DFT results

Nb<sub>2</sub>TiInO<sub>6</sub> [P6<sub>3</sub>/mcm, No. 193]
functional: DFT (r2SCAN)
volume: 12.1 Å³ per atom

V<sub>3</sub>TaBi<sub>4</sub>O<sub>16</sub> [P2, No. 3]
functional: r2SCAN+U
volume: 13.4 Å³ per atom

AlInS<sub>2</sub> [Cc, No. 9]
functional: r2SCAN+rVV10
volume: 24.6 Å³ per atom

Bi<sub>2</sub>Ge<sub>4</sub>Se<sub>7</sub> [P-3, No. 147]
functional: r2SCAN+D4
volume: 26.5 Å³ per atom

Rh<sub>7</sub>Cr<sub>12</sub>AlO<sub>48</sub> [R3, No. 146]
functional: r2SCAN+U
volume: 14.4 Å³ per atom

GaCu<sub>2</sub>BS<sub>4</sub> [I-4, No. 82]
functional: DFT (r2SCAN)
volume: 16.2 Å³ per atom

SnKCs<sub>3</sub>O<sub>4</sub> [P-1, No. 2]
functional: DFT (r2SCAN)
volume: 25.3 Å³ per atom

V<sub>2</sub>CaO<sub>4</sub> [P2/c, No. 13]
functional: r2SCAN+U
volume: 12.0 Å³ per atom
observed: V2CaO4 (Pnma): volume = 10.54 Å³/atom (diffraction)